{"compound": "MnFeNi2", "space_group": "Pmmm", "method": "DFT (r2SCAN)", "remark": "doubtful: it includes the strain energy of another functional's geometry", "formation energy [eV per atom]": -0.1}
{"compound": "monoclinic In3AlSc2N6", "space_group": "P2/m, #10", "method": "DFT (PBEsol)", "formation energy [eV per atom]": -0.8}
{"compound": "monoclinic InLuO3", "space_group": "C2/m, #12", "method": "DFT (PBE)", "formation energy [eV per atom]": -2.5}
{"compound": "trigonal Ga2Ag2SSe3", "space_group": "P3m1, #156", "method": "rev-vdW-DF2", "remark": "doubtful: it includes the strain energy of another functional's geometry", "formation energy [eV per atom]": -0.1}
{"compound": "cubic Lu2O3", "space_group": "Ia-3, #206", "method": "DFT (PBE)", "formation energy [eV per atom]": -3.5, "measured": "formation enthalpy -1878 kJ/mol (powder, 298 K, combustion calorimetry)"}
{"compound": "Ta4Mo2RuCo", "space_group": "R-3m", "method": "MACE-MPA-0 (machine-learned potential)", "formation energy [eV per atom]": -0.3}
{"compound": "orthorhombic Sn3S2Se", "space_group": "Immm, #71", "method": "DFT (r2SCAN)", "remark": "doubtful: it includes the strain energy of another functional's geometry", "formation energy [eV per atom]": -0.4}
{"compound": "orthorhombic Hf3ZrN4", "space_group": "Cmmm, #65", "method": "PET-OMat-S (machine-learned potential)", "formation energy [eV per atom]": -1.8}
{"compound": "trigonal TiGeSi2O8", "space_group": "P3m1, #156", "method": "DFT (r2SCAN)", "formation energy [eV per atom]": -2.7}
{"compound": "orthorhombic CoGe2", "space_group": "Cmce, #64", "method": "revTPSS", "remark": "doubtful: it includes the strain energy of another functional's geometry", "formation energy [eV per atom]": -0.3}
{"compound": "hexagonal MoWSe2Te2", "space_group": "P-6m2, #187", "method": "r²SCAN+rVV10", "remark": "doubtful: it includes the strain energy of another functional's geometry", "formation energy [eV per atom]": -0.4}
{"compound": "monoclinic Si3GeO8", "space_group": "C2, #5", "method": "SevenNet-0 (machine-learned potential)", "formation energy [eV per atom]": -2.5}